PBEsol+SOC gives CoMnYGe₂ (F222) (remark: doubtful: the result may owe much to the strain of another method's geometry) a largest local magnetic moment (spin contribution) of 2.900 μ_B.

PBEsol+U+SOC gives ZnMnF6 (R-3) a largest local magnetic moment (spin contribution) of 2.957 μ_B and a magnitude of the largest atomic orbital magnetic moment of 0.027 μ_B.

vdW-DF-C09 predicts that SnFeAg₂S₄ (Fmm2) has a largest local magnetic moment (spin contribution) of 3.038 μ_B.

r2SCAN meta-GGA predicts that CuNiGe3O8 (Cm) (-2.25% biaxial strain in the (100) plane, other dimensions held) has a largest local magnetic moment (spin contribution) of 1.667 μ_B and an average in-plane stress (tensile positive) of -12.38 GPa.

HSE06 hybrid DFT gives NiAg₂GeS₄ (I4̄) a largest local magnetic moment (spin contribution) of 1.319 μ_B.

HSE06 hybrid DFT predicts that Zn₃MnTe₄ (P4̄2m) has a largest local magnetic moment (spin contribution) of 4.611 μ_B.

r2SCAN meta-GGA gives Au₃Ag₅V₂ (Amm2) (remark: doubtful: two programs disagree under PBEsol) a largest local magnetic moment (spin contribution) of 2.321 μ_B and a mixing energy relative to VAu₄ and VAg₄ in the I4/mmm structure of -75.00 meV per atom.

r²SCAN+rVV10 predicts that MnCdTe₂ (Pmm2) (remark: not the ground state) has a largest local magnetic moment (spin contribution) of 4.590 μ_B.

HSE06 hybrid DFT gives Ga₂MoNaF₆ (Fm3̄m) a largest local magnetic moment (spin contribution) of 1.968 μ_B.

r²SCAN+rVV10 gives MoV₂TaO₆ (R3) (P = 5 GPa) (remark: doubtful) a largest local magnetic moment (spin contribution) of 2.024 μ_B.

HSE06 hybrid DFT gives MnSrCs₂Br₆ (P3̄m1) a largest local magnetic moment (spin contribution) of 4.675 μ_B.

HSE06 hybrid DFT gives InMn₂SbO₆ (R3) (at the lattice parameters of Mg₂InSbO₆) a largest local magnetic moment (spin contribution) of 4.326 μ_B. As measured, unstrained InMn2SbO6 (alloy, R3) has an ordered moment of 3.2 μB (for Mn, 2 K, neutron powder diffraction).

r2SCAN meta-GGA predicts that MoSrF₆ (I4/m) (under uniaxial strain of +2% in the [110] direction) has a largest local magnetic moment (spin contribution) of 1.264 μ_B and a tension-positive uniaxial stress of 2.059 GPa.

HSE06 hybrid DFT gives Ru2NiPtO8 (Immm) (on the lattice of Ru2PdPtO8) a largest local magnetic moment (spin contribution) of 1.723 μ_B.

mBEEF predicts that nickel monoxide (NiO) (R3̄m) (under uniaxial strain of -1% in the [11̄00] direction) has a largest local magnetic moment (spin contribution) of 1.569 μ_B, an elastic strain energy of 1.121 meV per atom and a tension-positive uniaxial stress of -2.371 GPa. In experiments on unstrained NiO (NaCl type, rhombohedrally distorted, R-3m), the ordered moment is 1.8 μB (for Ni).

DFT (PBEsol) gives pyrophanite (manganese(II) titanate) a largest local magnetic moment (spin contribution) of 3.999 μ_B. As measured, it has an ordered moment of 4.529 μB (for Mn, 5 K, neutron powder diffraction).

mBEEF predicts that Pd₂ZrCeSb₂ (C2/m) has a largest local magnetic moment (spin contribution) of 1.010 μ_B.

LDA+U predicts that CrZnF₆ (R3̄) has a largest local magnetic moment (spin contribution) of 1.942 μ_B.

HSE06 hybrid DFT gives ZrNiF₆ (R3̄) a largest local magnetic moment (spin contribution) of 1.823 μ_B.

DFT-LDA gives VRbCl₃ (P6₃/mmc) (remark: not the ground state) a largest local magnetic moment (spin contribution) of 2.015 μ_B. Experiment gives VRbCl3 (P63/mmc) an ordered moment of 2.3 μB (for V, extrapolated to 0 K).

LDA+U predicts that CoMnF₆ (R3̄) (remark: not the ground state) has a largest local magnetic moment (spin contribution) of 3.021 μ_B.

r²SCAN+SOC predicts that FeLaSr₂O₆ (Fm3̄m) (remark: not the ground state) has a largest local magnetic moment (spin contribution) of 2.641 μ_B and a magnitude of the largest atomic orbital magnetic moment of 0.004 μ_B.

MS-B86bl gives ZnCu₂CdO₄ (P4̄2m) a largest local magnetic moment (spin contribution) of 0.641 μ_B.

r2SCAN meta-GGA gives Co₂RhTi₃ (P4/mmm) (remark: doubtful) a largest local magnetic moment (spin contribution) of 1.482 μ_B.